Simulation summary

Calculations on SnGeSe2 in Pmn21 (+1% uniaxial strain along [100]) with rev-vdW-DF2 yield a volume per atom of 26 Å³/atom.
With r2SCAN+D3(BJ), we obtain for Ga₅P₂AsSb₂ in No. 44 a volume per atom of 24 Å³/atom.
With HSE06+D3, we obtain for PbH₃Br in No. 36 (under 5 GPa pressure) a volume per atom of 16 Å³/atom.
Calculations on AlPt in No. 123 with LDA yield a volume per atom of 14 Å³/atom.
With HSE06, we obtain for La₃CuZrS₇ in No. 173 ((101̄0) biaxial strain, ε = +2.4%) a volume per atom of 24 Å³/atom.
With PBEsol, we obtain for Ni2GeSe4 in Fd-3m a volume per atom of 19 Å³/atom.
With PBEsol, we obtain for Cu₂ZnHfS₄ in No. 111 a volume per atom of 19 Å³/atom.
With PBEsol, we obtain for Ti₆SiC₂ in No. 174 a volume per atom of 13 Å³/atom.
With LDA, we obtain for Ru₂As₃P in No. 6 a volume per atom of 16 Å³/atom.
Calculations on ZrSe₃ in No. 63 (under 2 GPa pressure) with GFN1-xTB (tight binding) yield a volume per atom of 21 Å³/atom. Experimentally, ZrSe3 (P21/m) at ambient pressure has a volume of 23.74 Å³/atom (diffraction).
With LDA, we obtain for CaPb₃ in No. 221 ((001) biaxial strain, ε = -3%) a volume per atom of 27 Å³/atom. When unstrained CaPb3 (Pm-3m) is measured, the volume is 29.25 Å³/atom (diffraction).
Calculations on BaSrNiSbO₆ in No. 216 ((001) biaxial strain, ε = +1%) with PBEsol yield a volume per atom of 13 Å³/atom.
With EAM (force field), we obtain for Ta₃W₂Mo₃ in No. 71 a volume per atom of 17 Å³/atom.
With PET-OMat-S+D3(BJ) (machine-learned potential), we obtain for RbAlF₄ in No. 127 a volume per atom of 14 Å³/atom. When it is measured, the volume is 13.75 Å³/atom (diffraction).
Calculations on YAl₂Ga₆ in No. 191 with r2SCAN-L yield a volume per atom of 18 Å³/atom.
Calculations on ZrRhGa in No. 194 with HISS yield a volume per atom of 17 Å³/atom.
With r2SCAN, we obtain for Mg4CuPdGe2 in P-6m2 a volume per atom of 18 Å³/atom.
With GFN1-xTB (tight binding), we obtain for alpha-Ti in P63/mmc a volume per atom of 18 Å³/atom. In the lab, it shows a volume of 17.66 Å³/atom (diffraction).
Calculations on Hf₃Fe₂Ni in No. 139 (ordered I4/mmm structure with 56% unlike-atom pairs) with vdW-DF3-opt1 yield a volume per atom of 15 Å³/atom.
Calculations on Sc₂Pd₄ZnIn in No. 166 with r2SCAN yield a volume per atom of 17 Å³/atom.
With rVV10, we obtain for C12H10P2Te2 in P1 (at 2 GPa) a volume per atom of 12 Å³/atom.
With r2SCAN, we obtain for Nb₆AlSb in No. 200 a volume per atom of 18 Å³/atom.
Calculations on tetragonal Cr₂B ((001) biaxial strain, ε = -1%) with r2SCAN+rVV10 yield a volume per atom of 9 Å³/atom. In experiments on unstrained Cr2B (I4/mcm), the volume is 9.67 Å³/atom (diffraction).
With BLYP+D3(BJ), we obtain for MgHg₃S₄ in No. 160 ((0001) biaxial strain, ε = +2.4%) a volume per atom of 26 Å³/atom.